ScNi9Ge2 in #123, substitutional Sn impurity at the Ge site, 1 of 8 replaced by DFT (r2SCAN) → substitution energy E_sub 0.59 eV
Ag2CdSiS3Se in Cm, (010) surface, 3.9 Å film by hybrid DFT (HSE06) → average nearest-neighbor distance ⟨dNN⟩ 2.301 angstrom, film thickness (nucleus to nucleus) 3.464 angstrom, shortest interatomic distance 2.156 angstrom
ZrMoSi4C6 in #25 by OFR2 → average DOS within approximately ±0.4 eV of the Fermi level 0.193 states/eV per atom
B-type Gd2O3, substitutional Ce impurity at the Gd site (site 2 of 3), 1 of 12 replaced by DFT (r2SCAN) (remark: doubtful: it includes the strain energy of another functional's geometry) → substitution energy E_sub 0.28 eV
RhCo in #141, (1 1 0) surface plane, 9.0 Å slab by r2SCAN+rVV10 → average DOS within approximately ±0.2 eV of the Fermi level 0.905 states/eV per atom, electron spin polarization in an energy window around EF -47.65 %, largest atomic spin magnetic moment 2.233 μ_B
Pt2Ag3 in R-3m, (10-11) surface, 4.8 Å film by DFT (r2SCAN) → average nearest-neighbor distance ⟨dNN⟩ 2.691 angstrom, film thickness (nucleus to nucleus) 3.924 angstrom, shortest interatomic distance 2.634 angstrom
Nb2CSTe in #156, 2D sheet, thickness of 2 layers by TASK (remark: doubtful) → E_vac − EF 5.85 eV
Ca3NiMnO6 in #167 by hybrid DFT (HSE06) (remark: not the ground state) → largest atomic spin magnetic moment 2.902 μ_B, median energy of optical transitions 9.464 eV [experimental value: ordered moment 2.2 μB (for Mn, neutron powder diffraction)]
HfPd2Ag in #123, (1 1 0) surface plane, 9.6 Å slab by r2SCAN+SOC → surface energy σ 1.46 J/m2
ordered Ta0.25Nb0.75Mo in #47, substitutional Pb impurity at the Mo site (next to 4 Nb and 4 Ta), 1 of 16 replaced by hybrid DFT (HSE06) (remark: doubtful: it includes the strain energy of another functional's geometry) → substitution energy E_sub 1.32 eV
Cs3Bi2Cl9 in #150 by DFT (r2SCAN) → calculated bandgap energy 3.42 eV [experimental value: Cs3Bi2Cl9 (Pnma): optical gap 3.28 eV (the energy of the exciton peak, at room temperature, by spectroscopic ellipsometry, on a single crystal)]
Mg3La4Sc, (110) film, about 11 Å thick, with Y for the outermost La by DFT (r2SCAN) → E_vac − EF 3.30 eV